{"formula": "W3Ag2", "sg": "Fmmm", "case": "under biaxial strain of +2.4% in the (100) plane", "xc": "EAM (force field)", "atomic volume [Å3/atom]": 17}
{"formula": "InGaAl2N4", "sg": "Cm", "xc": "PET-MAD-S 1.6 (machine-learned potential)", "atomic volume [Å3/atom]": 12}
{"formula": "Cu3Au-type Pt3Sn", "xc": "PBE", "atomic volume [Å3/atom]": 17, "lab value": "volume = 16.00 Å³/atom (diffraction)"}
{"formula": "PtNi3Ge4", "sg": "Pm", "xc": "PET-OMat-S (machine-learned potential)", "atomic volume [Å3/atom]": 15}
{"formula": "Mo6Cu7", "sg": "R-3m", "xc": "LDA", "atomic volume [Å3/atom]": 13}
{"formula": "4H-SiC", "sg": "P63mc", "case": "+1.5% biaxial strain in the (0001) plane", "xc": "Vashishta (force field)", "atomic volume [Å3/atom]": 10, "lab value": "unstrained SiC (R3m): volume = 10.33 Å³/atom (diffraction)"}
{"formula": "RhPtAl2", "sg": "P4/mmm", "xc": "MACE-MPA-0 (machine-learned potential)", "atomic volume [Å3/atom]": 14}
{"formula": "AlTaO4", "sg": "C2/m", "case": "ε_[010] = -1.5%, uniaxial", "xc": "PET-MAD-S 1.6 (machine-learned potential)", "atomic volume [Å3/atom]": 12, "lab value": "unstrained AlTaO4 (C2/m): volume = 11.73 Å³/atom (diffraction)"}
{"formula": "WSiC2", "sg": "Pm", "xc": "r2SCAN", "atomic volume [Å3/atom]": 12}
{"formula": "NaCrSe2", "sg": "R-3m", "case": "ε_[1-100] = +1.5%, uniaxial", "xc": "MACE-MPA-0 (machine-learned potential)", "atomic volume [Å3/atom]": 21, "lab value": "unstrained NaCrSe2 (R-3m): volume = 20.34 Å³/atom (4 K, diffraction)"}
{"formula": "Sc3AlN4", "sg": "R-3m", "xc": "SevenNet-l3i5 (machine-learned potential)", "atomic volume [Å3/atom]": 11}
{"formula": "Ba3Mg2Hf3Bi10", "sg": "Amm2", "xc": "PBE", "atomic volume [Å3/atom]": 31}
{"formula": "Ga2Al2N3As", "sg": "Cm", "case": "ε_[001] = -1.5%, uniaxial", "xc": "PBE", "atomic volume [Å3/atom]": 14}
{"formula": "CsCuMoS4", "sg": "F-43m", "xc": "PBEsol", "atomic volume [Å3/atom]": 37}
{"formula": "Al5PAs4", "sg": "R3m", "case": "+3% biaxial strain in the (0001) plane", "xc": "PBE", "atomic volume [Å3/atom]": 24}
{"formula": "Mo2O3S3", "sg": "C2/m", "xc": "CHGNet 0.3.0 (machine-learned potential)", "remark": "doubtful: it relaxed to a cell whose proportions differ from the given one's by over 8%", "atomic volume [Å3/atom]": 21}
{"formula": "rock-salt MnO", "sg": "Fm-3m", "xc": "r2SCAN", "remark": "not the ground state", "atomic volume [Å3/atom]": 11, "lab value": "volume = 10.96 Å³/atom (diffraction)"}
{"formula": "ScAlO3", "sg": "I4/mcm", "xc": "MACE-MPA-0 (machine-learned potential)", "atomic volume [Å3/atom]": 10, "lab value": "ScAlO3 (Pnma): volume = 9.30 Å³/atom (293 K, diffraction)"}
{"formula": "LuPO4", "sg": "P6_222", "xc": "PBE+D4", "atomic volume [Å3/atom]": 14, "lab value": "LuPO4 (I41/amd): volume = 11.40 Å³/atom (diffraction)"}
{"formula": "cubic SrZrO3", "xc": "TPSS", "atomic volume [Å3/atom]": 14, "lab value": "SrZrO3 (Pnma): volume = 13.79 Å³/atom (diffraction)"}
{"formula": "NiPdRh4S8", "sg": "F-43m", "xc": "PBE", "atomic volume [Å3/atom]": 17}
{"formula": "In7GaTeSe7", "sg": "P3m1", "xc": "vdW-DF-C09", "atomic volume [Å3/atom]": 29}
{"formula": "Mn6GaAl", "sg": "Cmmm", "xc": "PET-OMat-S (machine-learned potential)", "atomic volume [Å3/atom]": 12}
{"formula": "Ag2CuSn", "sg": "Pmm2", "case": "at 15 GPa", "xc": "PBE", "atomic volume [Å3/atom]": 16}